Mg2ZnCdS4 (I-4) was studied in SCAN, where its calculated band-gap energy equals 2.9 eV.

AgCs2Cl7 (I4/mmm, #139) (+2.4% axial strain in the [001] direction) was studied in HSE06, where its calculated band-gap energy equals 1.9 eV.

TiZn2Ga (P4/mmm) (on the lattice of VZn2Ga) was studied in HSE12s+SOC, where its calculated band-gap energy equals 0.0 eV.

In2ZnGeN4 (I-42m, #121) was studied in PBEsol, where its calculated band-gap energy equals 0.4 eV.

PbCaBa2Se4 (P2/m, #10) (using the Ba2CaPbTe4 cell parameters) was studied in PBEsol, where its calculated band-gap energy equals 2.0 eV.

Within HSE06, Zn2CdTe3 (Cc, #9) ((001)-plane biaxial strain: +0.75%) is found to have a calculated band-gap energy of 1.9 eV.

Within B3LYP, GaAl3Bi4O12 (P-1, #2) is found to have a calculated band-gap energy of 4.1 eV.

Within r2SCANh, Hg2Mg2Se3Te (R3m, #160) ((11-20)-plane biaxial strain: +2%) is found to have a calculated band-gap energy of 0.7 eV.

Ca2PdZn2 (Immm) was studied in HISS, where its calculated band-gap energy equals 0.0 eV.

Within HSE12s, Pt3Co (C2/m, #12) ((001)-plane biaxial strain: +1.2%) is found to have a calculated band-gap energy of 0.0 eV.

Within GW (G0W0@PBEsol), TlAsF6 (thallium hexafluoroarsenate) (R-3, #148) ((11-20)-plane biaxial strain: +1.5%) is found to have a calculated band-gap energy of 8.8 eV.

TaAsO5 (P4/nmm, #129) (ε = -3.6% along [110], all other strain components zero) was studied in DSH, where its calculated band-gap energy equals 7.0 eV.

Within HISS+SOC, BaNb2O6 (barium metaniobate) (C2/m, #12) (-1.6% axial strain in the [001] direction) is found to have a calculated band-gap energy of 5.8 eV. When unstrained BaNb2O6 (C2221) is measured, the band gap is 3.77 eV (powder, diffuse reflectance).

Within BEEF-vdW, Ag2CS3 (P21/m, #11) is found to have a calculated band-gap energy of 0.4 eV.

NaYO2 (sodium yttrium oxide) (I41/amd, #141) was studied in PBEsol, where its calculated band-gap energy equals 4.3 eV.

Ti2Co3NiAl6 (I4mm) (at 1.5 GPa) was studied in HISS, where its calculated band-gap energy equals 0.0 eV.